Simulation summary

Re₂OsIr [P6̄m2, No. 187] by r2SCAN → total magnetic moment per atom 0.00 μB/atom
Au₃In₂Ga [Cmcm, No. 63] by Ziman's formula (on r²SCAN's electron-phonon coupling, with PBEsol's spin-orbit correction) → temperature coefficient of the phonon-limited resistivity at 300 K (r2SCAN, with any spin-orbit correction) 0.340 % per K
Cu₂MoO₄ [P1̄, No. 2], temperature: 300 by Boltzmann equation in PET-MAD, on a structure that the potential relaxed and DFT didn't → off-diagonal share of the lattice thermal conductivity at 300 K in an MLIP-based BTE calculation 52.00 %, relative contribution of four-phonon processes to the scattering of heat-carrying modes at 300 K, from the Boltzmann transport equation with a machine-learned potential 15.0 %, MLIP-BTE mean free path Λ_50 at 50% thermal conductivity accumulation at 300 K 2.9 nm, a-axis lattice thermal conductivity at 300 K (BTE, machine-learned potential) 1.16 W/(m·K), lattice thermal conductivity along the b axis at 300 K from the Boltzmann transport equation with a machine-learning potential 0.72 W/(m·K), lattice thermal conductivity along [001] at 300 K obtained by solving the BTE with MLIP force constants 0.94 W/(m·K)
LiLaMg₂ [Fm3̄m, No. 225], (111) slab by r2SCAN → γ_surf 0.81 J/m^2
Ag₂HgZn₂ [P4/mbm, No. 127] by r²SCAN+rVV10, from the Fermi surface → average plasma frequency ω_p 6.06 eV
CuAu₂O₄ [P2₁/c, No. 14] by r²SCAN+U → volume 12.4 A^3/atom
BiIrSe₃ [Pnma, No. 62], temperature: 300 by r²SCAN+rVV10 → max. principal κ_L (300 K, BTE, r2SCAN) 8.31 W/(m·K), lattice contribution to the thermal conductivity at 300 K (directional average, single isotope per element, r2SCAN + BTE) 4.18 W/(m·K), r2SCAN BTE 4ph share of heat-carrying phonon scattering at T = 300 K 8.4 %, phonon mean free path at which the normalized cumulative κ_L reaches 0.5 (BTE with r2SCAN, T = 300 K) 38.6 nm, lattice thermal conductivity along the a axis at 300 K from the Boltzmann transport equation with r2SCAN 2.02 W/(m·K), lattice thermal conductivity along the b axis at 300 K (BTE, r2SCAN) 8.31 W/(m·K)
LiGaTiO₄ [Imma, No. 74] by r²SCANh → volume 9.8 A^3/atom
NiFe2PdO6 [R3] by r²SCAN+U → K_0 210 GPa
LiCuO₂ [R3̄m, No. 166] by r²SCAN+U+rVV10 → calculated density 5.03 g/cc, E_hull (compound itself excluded from the hull) -36 meV atom⁻¹
Cs₄Zn₆Ga₄SnBi₁₂ [I4̄3m, No. 217], temperature: 300 by Boltzmann equation in PET-MAD, on a structure that the potential relaxed and DFT didn't → off-diagonal share of the lattice thermal conductivity at 300 K in an MLIP-based BTE calculation 9.56 %, relative contribution of four-phonon processes to the scattering of heat-carrying modes at 300 K, from the Boltzmann transport equation with a machine-learned potential 13.0 %, MLIP-BTE mean free path Λ_50 at 50% thermal conductivity accumulation at 300 K 44.9 nm, a-axis lattice thermal conductivity at 300 K (BTE, machine-learned potential) 1.05 W/(m·K), lattice thermal conductivity along the b axis at 300 K from the Boltzmann transport equation with a machine-learning potential 1.05 W/(m·K), lattice thermal conductivity along [001] at 300 K obtained by solving the BTE with MLIP force constants 1.05 W/(m·K)
CrV₃N₄ [P6̄m2, No. 187], (404̄1) slab, spin-paired calculation by r2SCAN → γ_surf 3.08 J/m^2
La2W3O12 [P-421m] by r²SCAN0 (remark: without LO-TO splitting) → highest optical phonon frequency at Γ 1037 cm⁻¹; vs observed: La2W3O12 (alpha, modulated scheelite-type, C2/c): highest zone-centre phonon 950 cm⁻¹ (powder, 300 K, Raman scattering)
LiPdBe₄ [F4̄3m, No. 216], (111) slab by r2SCAN → γ_surf 1.84 J/m^2
CaBi [P6₃/mmc, No. 194] by rev-vdW-DF2 → volume 33.6 A^3/atom
InPbBi [P6₃mc, No. 186], (0001) slab by r²SCAN+rVV10 → γ_surf 0.51 J/m^2
Ho₂Sc₃Se₂S₄ [C2/m, No. 12] by revTPSS → calculated density 5.40 g/cc, electronic DOS g(E_F) 0.43 per eV per atom
Tl₂PdSe₂ [Cmc2₁, No. 36] by vdW-DF3-opt2 → ΔE_f -0.33 eV atom⁻¹
LaCoTeO6 [P312] by r2SCAN → K_0 155 GPa
Gd₃ZnO [Pm3̄m, No. 221], (110) slab by r2SCAN → electron work function 2.75 eV
Sc₅O₆ [C2/m, No. 12] by r²SCAN, from the optical spectrum → ħω_p (Drude) 4.60 eV
Si₃P₂ [C2/m, No. 12] by HSE06 → ΔE_f -0.12 eV atom⁻¹
HgAsP [P4₁2₁2, No. 92] by r2SCAN → total magnetic moment per atom 0.00 μB/atom
Sr₃LuBi₃ [P2₁3, No. 198], temperature: 600, bands: hse06, carriers: holes, doping: 19 by strained cells' stresses (r²SCAN+rVV10) → longitudinal elastic constant supplied to AMSET 66 GPa